First-principles data

According to DFT-r2SCAN, Y2MgCo2 (space group Immm) has a mean spins by Hirshfeld partitioning (Co) of 1.11 μB. At the HSE06 with a spin-orbit shift level, In2Se3-oct on PbI2 shows a calculated energy gap of PbI2 of 2.450 eV and a calculated energy gap of In2Se3-oct of 1.504 eV. Experimentally, Sb2S3 (Pnma) has a = 11.33, b = 3.83, c = 11.25 Å (diffraction, on the paper's own axes). According to revTPSS, orthorhombic antimony trisulfide has a lattice parameter a of 11.589 Å, a unit cell dimension b of 3.835 Å and a lattice constant c of 11.209 Å. At the r²SCAN+SOC level, SnNbMoO6 (space group P4_2nm) shows an orbital magnetic moment of niobium with spins along c of -0.002 Bohr magnetons, an orbital magnetic moment of molybdenum with spins along c of -0.061 Bohr magnetons, a Nb orbital moment for magnetization along the a axis of -0.005 Bohr magnetons and a Mo orbital moment for magnetization along the a axis of -0.064 Bohr magnetons. At the DFT-HSE06 level, YRh4O8 (space group R-3m) shows a maximum magnitude of the atomic-sphere moment μ(O) of 0.26 Bohr magnetons and a maximum magnitude of the atomic-sphere moment μ(Rh) of 0.16 Bohr magnetons. According to r²SCAN+rVV10, CsAuBr2 (space group R-3m) has an Au quadrupolar coupling constant C_Q (absolute value) of 507 MHz and a highest ν_NQR(Au) of 254 MHz. According to DFT-r2SCAN, the 193Ir Mössbauer resonance in Rh2IrPt (space group P4/mmm) has an Ir quadrupole splitting of -0.32 mm/s, an iridium electric field gradient (V_zz) of -2.10 ×10²¹ V/m² and an EFG asymmetry parameter η at the Ir site of 0.00. According to r²SCAN+SOC, MoFeAs2 (space group Pmc21) has a MAE/V of 0.79 MJ/m³, an E_MAE of 0.30 meV per magnetic atom, an anisotropy field of 4.5 T, a magnetic hardness parameter of 2.25 and a theoretical (BH)_max of 39 kJ/m³. At the DFT-HSE06 level, a random solid solution of ZnGe0.643Si0.357As2 (space group I-42d) shows a calculated band gap bowing parameter of 0.19 eV. According to r²SCAN+rVV10 with HSE06 band edges, a substitutional niobium impurity at the tungsten site in tungsten oxytetrabromide (space group I4) (in equilibrium with the phases into which the crystal would decompose) (remark: further charges may be stable) has a defect formation energy ΔH_D,q (q = 0, E_F = E_V) of 1.04 eV. According to HSE06+SOC, holes in Bi2ZnF8 (space group C2/m) has a Seebeck coefficient S at T = 900 K and doping concentration 1e+18 cm⁻³ of 767 uV/K, a Seebeck coefficient S at T = 900 K and doping concentration 1e+19 cm⁻³ of 569 uV/K, a Seebeck coefficient S at T = 900 K and doping concentration 1e+20 cm⁻³ of 371 uV/K and a Seebeck coefficient S at T = 900 K and doping concentration 1e+21 cm⁻³ of 177 uV/K. According to r²SCAN+SOC, FePt2Zn (space group I4/mmm) has an orbital magnetic moment of iron with spins along c of 0.066 Bohr magnetons, an orbital magnetic moment of platinum with spins along c of 0.073 Bohr magnetons, a Fe orbital moment for magnetization along the a axis of 0.064 Bohr magnetons and a Pt orbital moment for magnetization along the a axis of 0.068 Bohr magnetons.